Formula & Symmetry & Case & Functional & V/N [Å3/atom] & lab value \\
\hline
VSi$_{5}$C$_{6}$ & No. 115 & at 5 GPa & DFT-PBE & 10.5 & - \\
InGaAlSb$_{3}$ & No. 8 & - & PET-OMat-S+D3(BJ) (machine-learned potential) & 30.9 & - \\
Ga2AlPSb2 & P3m1 & +0.75% biaxial strain in the (0001) plane & DFT-PBEsol & 26.2 & - \\
NbWCN & No. 25 & - & DFT-PBE & 10.7 & - \\
SnGe & P63/mmc & - & DFT-r2SCAN & 24.3 & - \\
33R-SiC & R3m & +3% uniaxial strain along [11-20] & PET-OMat-S (machine-learned potential) & 10.7 & unstrained SiC (P3m1): volume 10.35 Å³/atom (diffraction) \\
Ru3IrO8 & C2/m & -1.5% biaxial strain in the (001) plane & BLYP & 11.0 & - \\
ordered Zr$_{0.5}$Hf$_{0.5}$O$_{2}$ & No. 13 & - & DFT-PBEsol & 14.1 & - \\
SrSnHf2O6 & P4/mmm & - & MACE-MPA-0 (machine-learned potential) & 14.2 & - \\
ordered Mg$_{0.25}$Hg$_{0.75}$O & No. 6 & - & DFT-PBEsol & 16.0 & - \\
LaPbAlNbO$_{6}$ & No. 216 & +1% biaxial strain in the (111) plane & DFT-PBE & 12.4 & - \\
TiGe & No. 164 & - & DFT-PBEsol & 19.8 & - \\
CrCo$_{2}$BSi & No. 63 & - & DFT-PBE & 10.3 & - \\
WTi4C5 & R-3m & +3% biaxial strain in the (10-10) plane & DFT-PBE & 10.7 & - \\
Ti$_{3}$Ta$_{3}$Al$_{2}$C$_{4}$ & No. 156 & +1% biaxial strain in the (10-10) plane & DFT-PBE & 13.2 & - \\
Mg$_{6}$S$_{2}$Se$_{3}$Te & No. 156 & - & PET-MAD-S 1.6 (machine-learned potential) & 26.2 & - \\
Nb2AsP & Imm2 & -2.25% biaxial strain in the (001) plane & DFT-PBE & 16.6 & - \\
Co$_{3}$Ga$_{2}$Tb & #191 & - & DFT-PBE & 14.9 & - \\
Ga$_{4}$Al$_{2}$Sb$_{2}$PN$_{3}$ & No. 6 & - & MACE-MPA-0 (machine-learned potential) & 19.3 & - \\
ordered Sn$_{0.625}$Ge$_{0.375}$O & No. 8 & - & rVV10 & 17.8 & - \\
Sn5S4Se & I4/mmm & - & rSCAN & 25.0 & - \\
FeCo2Ni & P4mm & - & DFT-PBE & 11.1 & - \\
TaWCo$_{6}$ & No. 187 & +1% biaxial strain in the (10-10) plane & EAM (force field) & 12.2 & - \\
GaAlNP & Pmm2 & +0.75% uniaxial strain along [100] & PET-OMAD-S (machine-learned potential) & 15.1 & - \\
IrNiSi4 & R-3m & at 2.5 GPa & DFT-r2SCAN & 14.0 & - \\
hexagonal perovskite rubidium nickel chloride & - & -1% biaxial strain in the (0001) plane & DFT-PBEsol & 23.4 & unstrained RbNiCl3 (P63/mmc): volume 24.74 Å³/atom (diffraction) \\
MgSnS$_{2}$ & No. 129 & - & r2SCAN+rVV10 & 26.0 & - \\
K$_{2}$TaNbO$_{6}$ & No. 123 & - & DFT-r2SCAN & 12.8 & - \\
BaMnGe2 & I4/mmm & - & DFT-PBEsol & 23.0 & - \\
Ta$_{2}$Ag & No. 65 & - & DFT-PBE & 18.0 & - \\
Fe$_{6}$Ge$_{6}$Ho & #63 & - & DFT-PBE & 14.2 & - \\
Sr2Zr2Bi3Cl3 & Amm2 & - & DFT-PBE & 33.3 & - \\